Simulation summary

MgHg$_3$ZnTe$_5$ [Imm2, orthorhombic], neutral Zn on the Hg site (ZnHg) (site 3 of 3), supercell size: 30 atoms; r2SCAN+rVV10; calculated widest band gap in the vicinity of the Fermi level 0.598 eV; calculated ε(lowest unoccupied) − ε(highest occupied) 0.598 eV
rhombohedral perovskite potassium niobate; HSE06@PBE; calculated widest band gap in the vicinity of the Fermi level 4.151 eV; calculated ε(lowest unoccupied) − ε(highest occupied) 4.151 eV
Mg$_2$ZnO$_3$ [P$\bar{3}$m1, trigonal]; revPBE; calculated widest band gap in the vicinity of the Fermi level 3.035 eV; calculated ε(lowest unoccupied) − ε(highest occupied) 3.035 eV
Sn$_3$S$_4$Se$_2$, P on the S site (PS) (site 2 of 4) in a sheet, 1/12 substitution; HSE06 hybrid DFT (remark: doubtful); calculated widest band gap in the vicinity of the Fermi level 0.701 eV; cell spin magnetic moment 1 μB
Mo2SSe3 [P3m1], neutral S interstitial, 24-atom cell; PBE0; calculated widest band gap in the vicinity of the Fermi level 1.538 eV; calculated ε(lowest unoccupied) − ε(highest occupied) 1.538 eV
Mg5ZnCdSe7 [Imm2]; HSE06@PBE; calculated widest band gap in the vicinity of the Fermi level 1.078 eV; calculated ε(lowest unoccupied) − ε(highest occupied) 1.078 eV
SnSi$_3$O$_8$ [C2, monoclinic]; SCAN; calculated widest band gap in the vicinity of the Fermi level 4.079 eV; calculated ε(lowest unoccupied) − ε(highest occupied) 4.079 eV
GeSb$_2$Se$_2$Te$_2$, neutral Se vacancy (VSe) (next to 3 Sb) in a sheet, supercell size: 28 atoms; LAK; calculated widest band gap in the vicinity of the Fermi level 0.287 eV; calculated ε(lowest unoccupied) − ε(highest occupied) 0.287 eV
MoWSe$_4$, Cr on the W site (CrW) in a sheet, Cr doping level: 12.5%; DFT (PBEsol) (remark: doubtful); calculated widest band gap in the vicinity of the Fermi level 1.325 eV; calculated ε(lowest unoccupied) − ε(highest occupied) 1.325 eV
magnesium germanium nitride [R$\bar{3}$m, rhombohedral]; HSE06 hybrid DFT; calculated widest band gap in the vicinity of the Fermi level 3.727 eV; calculated ε(lowest unoccupied) − ε(highest occupied) 3.727 eV; vs expt.: MgGeN2 (Pna21): band gap 4.28 eV (film, optical transmittance)
Hg2Zn2STe3 [Pm]; HSE06 hybrid DFT; calculated widest band gap in the vicinity of the Fermi level 0.249 eV; calculated ε(lowest unoccupied) − ε(highest occupied) 0.249 eV
Al$_3$PAsSb [Cm, monoclinic]; HSE06@PBE; calculated widest band gap in the vicinity of the Fermi level 1.517 eV; calculated ε(lowest unoccupied) − ε(highest occupied) 1.517 eV
silica [P1, triclinic], neutral interstitial O (O$_{i}$), supercell size: 24 atoms; RPBE; calculated widest band gap in the vicinity of the Fermi level 4.727 eV; calculated ε(lowest unoccupied) − ε(highest occupied) 4.727 eV; vs expt.: undoped SiO2 (phase not stated): band gap 9.0 eV (indirect)
Pb$_2$TeO$_5$ [C2/c, monoclinic], neutral Te on the Pb site (TePb), supercell size: 32 atoms; HSE06@PBE; calculated widest band gap in the vicinity of the Fermi level 1.856 eV; calculated ε(lowest unoccupied) − ε(highest occupied) 1.856 eV
YLuO$_3$ [P3m1, trigonal], Hf on the Y site (HfY), 1/6 substitution; PBE0 (remark: doubtful: the k-mesh, or the interpolation on it, may be too coarse); calculated widest band gap in the vicinity of the Fermi level 5.357 eV; calculated ε(lowest unoccupied) − ε(highest occupied) 0.498 eV; cell spin magnetic moment 1 μB; highest spin magnetic moment among all atomic sites 0.126 μB
InAl$_3$P$_4$ [I$\bar{4}$2m, tetragonal], neutral In on the Al site (InAl) (site 1 of 2), supercell size: 32 atoms; HSE06 hybrid DFT; calculated widest band gap in the vicinity of the Fermi level 2.332 eV; calculated ε(lowest unoccupied) − ε(highest occupied) 2.332 eV
Sc2GaAlO6 [R3], neutral Sc vacancy (site 2 of 2), 40-atom cell; DFT (PBE); calculated widest band gap in the vicinity of the Fermi level 4.264 eV; calculated ε(lowest unoccupied) − ε(highest occupied) 0.000 eV
Mg$_2$Zn$_2$S$_3$Se [P3m1, trigonal]; HSE06@PBE; calculated widest band gap in the vicinity of the Fermi level 3.040 eV; calculated ε(lowest unoccupied) − ε(highest occupied) 3.040 eV
ScIn$_2$AlO$_6$ [R3, rhombohedral], Zn on the In site (ZnIn) (site 2 of 2), Zn doping level: 25%; PW91; calculated widest band gap in the vicinity of the Fermi level 2.890 eV; calculated ε(lowest unoccupied) − ε(highest occupied) 0.000 eV
Cs2Tl2Cl3F3 [R3m], Si substituting for Tl (site 1 of 2), 1 in 6; HSE06@PBE; calculated widest band gap in the vicinity of the Fermi level 1.545 eV; calculated ε(lowest unoccupied) − ε(highest occupied) 1.147 eV; cell spin magnetic moment 1 μB; highest spin magnetic moment among all atomic sites 0.264 μB
Ga$_2$SeS [P$\bar{6}$m2, hexagonal], P on the S site (PS), 1/8 substitution; r2SCAN+D3(BJ) (remark: doubtful: the moment doesn't fit the electron count, so bands are partly filled on this k-mesh); calculated widest band gap in the vicinity of the Fermi level 1.297 eV; calculated ε(lowest unoccupied) − ε(highest occupied) 0.000 eV
Hf2SnSiO8 [I-4m2], neutral Hf vacancy (8-fold site), 24-atom cell; HSE06@PBE (remark: doubtful); calculated widest band gap in the vicinity of the Fermi level 3.050 eV
Ge3Sn3N8 [R-3m], Bi substituting for Sn, 1 in 6; mBJ; calculated widest band gap in the vicinity of the Fermi level 0.857 eV; calculated ε(lowest unoccupied) − ε(highest occupied) 0.000 eV
Ge3Si3N8 [C2], neutral Ge-on-Si antisite (site 2 of 2), 28-atom cell; HSE06@PBE; calculated widest band gap in the vicinity of the Fermi level 4.412 eV; calculated ε(lowest unoccupied) − ε(highest occupied) 4.412 eV
ZrPCl [P3m1], under +0.8% of biaxial strain in the (0001) plane; RPBE; calculated widest band gap in the vicinity of the Fermi level 1.840 eV; calculated ε(lowest unoccupied) − ε(highest occupied) 1.840 eV
In$_2$GaAlO$_6$ [P$\bar{6}$m2, hexagonal], Pb on the In site (PbIn), 1/6 substitution; HSE03; calculated widest band gap in the vicinity of the Fermi level 1.257 eV; calculated ε(lowest unoccupied) − ε(highest occupied) 0.294 eV; cell spin magnetic moment 1 μB; highest spin magnetic moment among all atomic sites 0.175 μB
WMo3Se2Te6 [Pmm2]; HSE06@PBE; calculated widest band gap in the vicinity of the Fermi level 1.055 eV; calculated ε(lowest unoccupied) − ε(highest occupied) 1.055 eV
Li$_3$NbS$_2$Te$_2$ [Cmm2, orthorhombic], neutral S on the Te site (STe), supercell size: 32 atoms; HSE06@PBE; calculated widest band gap in the vicinity of the Fermi level 2.092 eV; calculated ε(lowest unoccupied) − ε(highest occupied) 2.092 eV
defect chalcopyrite mercury gallium selenide; TPSS; calculated widest band gap in the vicinity of the Fermi level 1.004 eV; calculated ε(lowest unoccupied) − ε(highest occupied) 1.004 eV; vs expt.: band gap 1.95 eV (300 K, unpolarized, optical absorption)
Li$_3$SbTe$_4$ [P$\bar{4}$3m, cubic], neutral Li vacancy (VLi), supercell size: 32 atoms; PBE+D3(BJ); calculated widest band gap in the vicinity of the Fermi level 0.539 eV; calculated ε(lowest unoccupied) − ε(highest occupied) 0.000 eV
Li3FeF6 [P-31m], Ni substituting for Li (site 2 of 2), 1 in 9; PBE+U (remark: doubtful: the cell isn't fully relaxed); calculated widest band gap in the vicinity of the Fermi level 2.362 eV; calculated ε(lowest unoccupied) − ε(highest occupied) 0.062 eV
Hf$_2$GeSiO$_8$ [I$\bar{4}$m2, tetragonal], N on the O site (NO) (next to 1 Si), N doping level: 12.5%; PBE0@PBE; calculated widest band gap in the vicinity of the Fermi level 2.983 eV; calculated ε(lowest unoccupied) − ε(highest occupied) 2.704 eV; cell spin magnetic moment 1 μB; highest spin magnetic moment among all atomic sites 0.277 μB